Formula  Symmetry  experiment  Functional  Remark  Result
LiTiSi2O6 pyroxene  -  -  r2SCAN+U and HSE06  -  ion-clamped dielectric constant 3.04; ionic part of the relative permittivity 9.09; n 1.74; linear birefringence 0.020; electronic zero-frequency reflectivity R(0) 0.073; electronic polarisability 10.3 Å³ per formula unit
BaO2  C2/c, no. 15  BaO2 (I4/mmm): refractive index 1.85 (at 589 nm, greatest principal value)  r2SCAN  -  ion-clamped dielectric constant 3.52; ionic part of the relative permittivity 12.2; n 1.88; linear birefringence 0.048; electronic zero-frequency reflectivity R(0) 0.093; electronic polarisability 5.42 Å³ per formula unit
CaVF6  P-1  -  r2SCAN+U and HSE06  -  ion-clamped dielectric constant 2.16; ionic part of the relative permittivity 4.09; n 1.47; linear birefringence 0.013; electronic zero-frequency reflectivity R(0) 0.036; electronic polarisability 8.01 Å³ per formula unit
YO(NO3)  Pcca  -  r2SCAN and r2SCAN+rVV10  -  ion-clamped dielectric constant 3.32; ionic part of the relative permittivity 5.90; n 1.82; linear birefringence 0.050; electronic zero-frequency reflectivity R(0) 0.085; electronic polarisability 7.10 Å³ per formula unit
SrLaAuSe3  Cmcm, no. 63  -  r2SCAN and r2SCAN+rVV10  -  ion-clamped dielectric constant 7.23; ionic part of the relative permittivity 10.2; n 2.69; linear birefringence 0.147; electronic zero-frequency reflectivity R(0) 0.210; electronic polarisability 25.9 Å³ per formula unit
Ga2Te2S  Imm2, no. 44  -  r2SCAN and r2SCAN+rVV10  -  ion-clamped dielectric constant 7.94; ionic part of the relative permittivity 3.41; n 2.82; linear birefringence 0.197; electronic zero-frequency reflectivity R(0) 0.227; electronic polarisability 23.6 Å³ per formula unit
InSb(P2O7)2  Pna21, no. 33  -  r2SCAN  -  ion-clamped dielectric constant 2.75; ionic part of the relative permittivity 3.49; n 1.66; linear birefringence 0.008; electronic zero-frequency reflectivity R(0) 0.061; electronic polarisability 22.6 Å³ per formula unit
spinel Y2MgSe4  -  -  HSE06  -  ion-clamped dielectric constant 5.44; n 2.33; linear birefringence 0.000; electronic zero-frequency reflectivity R(0) 0.160; electronic polarisability 27.7 Å³ per formula unit
Ge3(PO4)F3  P1, no. 1  -  r2SCAN  -  ion-clamped dielectric constant 2.92; ionic part of the relative permittivity 5.79; n 1.71; linear birefringence 0.044; electronic zero-frequency reflectivity R(0) 0.068; electronic polarisability 16.8 Å³ per formula unit
TbAgSe2  I41md, no. 109  -  r2SCAN  has imaginary modes  ion-clamped dielectric constant 7.99; n 2.83; linear birefringence 0.152; electronic zero-frequency reflectivity R(0) 0.228; electronic polarisability 16.6 Å³ per formula unit; frequency of the highest polar LO mode 219 cm^-1
NaGdCoWO6  P21, no. 4  -  HSE06  -  ion-clamped dielectric constant 4.35; n 2.09; linear birefringence 0.064; electronic zero-frequency reflectivity R(0) 0.124; electronic polarisability 14.7 Å³ per formula unit
NaMnAsO4  Pnma, no. 62  -  r2SCAN+U and HSE06  -  ion-clamped dielectric constant 2.93; ionic part of the relative permittivity 4.46; n 1.71; linear birefringence 0.015; electronic zero-frequency reflectivity R(0) 0.069; electronic polarisability 8.35 Å³ per formula unit
ZnP2  Pna21  ZnP2 (P41212): refractive index 3.115 (single crystal, at 632.8 nm, along c, 293 K)  r2SCAN  -  ion-clamped dielectric constant 8.94; ionic part of the relative permittivity 0.92; n 2.99; linear birefringence 0.138; electronic zero-frequency reflectivity R(0) 0.249; electronic polarisability 10.2 Å³ per formula unit
Y2NiPdO6  P21/c  -  HSE06  -  ion-clamped dielectric constant 5.86; n 2.42; linear birefringence 0.081; electronic zero-frequency reflectivity R(0) 0.172; electronic polarisability 16.7 Å³ per formula unit
BaFe2(PO4)2  P1  -  HSE06  -  ion-clamped dielectric constant 3.13; n 1.77; linear birefringence 0.085; electronic zero-frequency reflectivity R(0) 0.077; electronic polarisability 16.0 Å³ per formula unit
BaGa2O4  Cmc21  -  HSE06  -  ion-clamped dielectric constant 3.14; n 1.77; linear birefringence 0.041; electronic zero-frequency reflectivity R(0) 0.078; electronic polarisability 10.6 Å³ per formula unit
Sr2ZnF6  Cmce  -  HSE06  -  ion-clamped dielectric constant 2.23; n 1.49; linear birefringence 0.021; electronic zero-frequency reflectivity R(0) 0.039; electronic polarisability 8.73 Å³ per formula unit
Mn3O4  Pbcm, no. 57  Mn3O4 (hausmannite, I41/amd): size of the birefringence 0.31 (at 589 nm, uniaxial negative); Mn3O4 (tetragonal, I41/amd): refractive index 2.46 (293 K)  HSE06  -  ion-clamped dielectric constant 5.70; n 2.39; linear birefringence 0.155; electronic zero-frequency reflectivity R(0) 0.168; electronic polarisability 10.4 Å³ per formula unit
MgV2O5  Cmcm, no. 63  -  HSE06  -  ion-clamped dielectric constant 3.40; n 1.84; linear birefringence 0.062; electronic zero-frequency reflectivity R(0) 0.088; electronic polarisability 10.7 Å³ per formula unit
ZnTa2O6  Imm2  -  HSE06  -  ion-clamped dielectric constant 4.68; n 2.16; linear birefringence 0.124; electronic zero-frequency reflectivity R(0) 0.135; electronic polarisability 14.3 Å³ per formula unit
CuInO(PO4)  Pnma, no. 62  -  HSE06  -  ion-clamped dielectric constant 3.30; n 1.82; linear birefringence 0.070; electronic zero-frequency reflectivity R(0) 0.084; electronic polarisability 9.83 Å³ per formula unit
AlVSbO6  P42nm, no. 102  -  HSE06  -  ion-clamped dielectric constant 4.69; n 2.17; linear birefringence 0.127; electronic zero-frequency reflectivity R(0) 0.136; electronic polarisability 11.9 Å³ per formula unit
orthorhombic LiMnO2  -  -  HSE06  -  ion-clamped dielectric constant 4.33; n 2.08; linear birefringence 0.380; electronic zero-frequency reflectivity R(0) 0.123; electronic polarisability 4.62 Å³ per formula unit
KTlBr4  Pnna, no. 52  -  HSE06  -  ion-clamped dielectric constant 3.40; n 1.84; linear birefringence 0.006; electronic zero-frequency reflectivity R(0) 0.088; electronic polarisability 22.3 Å³ per formula unit
ZnVO(SeO3)2  P21/c, no. 14  -  r2SCAN+U and HSE06  -  ion-clamped dielectric constant 3.37; ionic part of the relative permittivity 4.20; n 1.84; linear birefringence 0.163; electronic zero-frequency reflectivity R(0) 0.087; electronic polarisability 16.4 Å³ per formula unit
LaY3(BO3)4  R32, no. 155  -  r2SCAN  has imaginary modes  ion-clamped dielectric constant 3.18; n 1.78; linear birefringence 0.080; electronic zero-frequency reflectivity R(0) 0.079; electronic polarisability 25.5 Å³ per formula unit; frequency of the highest polar LO mode 1392 cm^-1
YNbO2(SeO3)2  Cmce  -  HSE06  -  ion-clamped dielectric constant 3.88; n 1.97; linear birefringence 0.223; electronic zero-frequency reflectivity R(0) 0.106; electronic polarisability 19.0 Å³ per formula unit
Mg7Mn5O12  P3m1  -  HSE06  -  ion-clamped dielectric constant 3.62; n 1.90; linear birefringence 0.024; electronic zero-frequency reflectivity R(0) 0.097; electronic polarisability 26.7 Å³ per formula unit
Sr3Al2HfO8  P-3m1, no. 164  -  HSE06  -  ion-clamped dielectric constant 3.30; n 1.82; linear birefringence 0.031; electronic zero-frequency reflectivity R(0) 0.084; electronic polarisability 20.1 Å³ per formula unit
Na14Mn2O9  P-3  -  HSE06  -  ion-clamped dielectric constant 2.82; n 1.68; linear birefringence 0.000; electronic zero-frequency reflectivity R(0) 0.064; electronic polarisability 31.8 Å³ per formula unit
AgHgSI  Pmma  -  r2SCAN and r2SCAN+rVV10  -  ion-clamped dielectric constant 6.11; ionic part of the relative permittivity 6.03; n 2.47; linear birefringence 0.140; electronic zero-frequency reflectivity R(0) 0.180; electronic polarisability 17.3 Å³ per formula unit
Ba2CaO3  P-3m1, no. 164  -  r2SCAN  -  ion-clamped dielectric constant 3.87; ionic part of the relative permittivity 31.5; n 1.97; linear birefringence 0.002; electronic zero-frequency reflectivity R(0) 0.106; electronic polarisability 13.0 Å³ per formula unit